{"compound": "ZrS2", "space_group": "R-3m", "system": "+1.5% biaxial strain in the (0001) plane", "method": "vdW-DF2", "computed electronic band gap [eV]": 0.91, "lab value": "unstrained ZrS2 (1T octahedral layered, P-3m1): band gap = 1.68 eV"}
{"compound": "TaTiW2", "space_group": "Imm2", "method": "TASK", "computed electronic band gap [eV]": 0.00}
{"compound": "BAl4As4Sb", "space_group": "I-4m2", "method": "HSE06", "computed electronic band gap [eV]": 1.03}
{"compound": "AgBO2", "space_group": "I-42d", "method": "evGW@r2SCAN", "computed electronic band gap [eV]": 3.44}
{"compound": "In3GaSe2S2", "space_group": "R3m", "system": "+2% biaxial strain in the (0001) plane", "method": "N12-SX", "computed electronic band gap [eV]": 1.18}
{"compound": "Al3AsSb2", "space_group": "I-4m2", "system": "-3% uniaxial strain along [001]", "method": "RS-DDH", "computed electronic band gap [eV]": 1.35}
{"compound": "In3Al2P3Sb2", "space_group": "R3m", "system": "+2.25% shear strain between [11-20] and [0001]", "method": "HSE12+SOC", "computed electronic band gap [eV]": 0.21}
{"compound": "SrBiBS4", "space_group": "C2/m", "system": "+2.4% biaxial strain in the (100) plane, other dimensions held", "method": "MS1", "computed electronic band gap [eV]": 2.18}
{"compound": "Mg2CdSc6Hg3", "space_group": "Cmmm", "method": "HSE06", "computed electronic band gap [eV]": 0.00}
{"compound": "ScZrRuAu", "space_group": "P4mm", "system": "on the lattice of ScZrRuRh", "method": "rev-vdW-DF2", "computed electronic band gap [eV]": 0.00}
{"compound": "BaCuAs", "space_group": "P-6m2", "system": "on the lattice of BaPdAs", "method": "rSCAN", "remark": "doubtful: the gap is so narrow that the bands may be crossed or inverted", "computed electronic band gap [eV]": 0.07}
{"compound": "La4Ga2O", "space_group": "I4/mmm", "method": "HSE06", "computed electronic band gap [eV]": 0.00}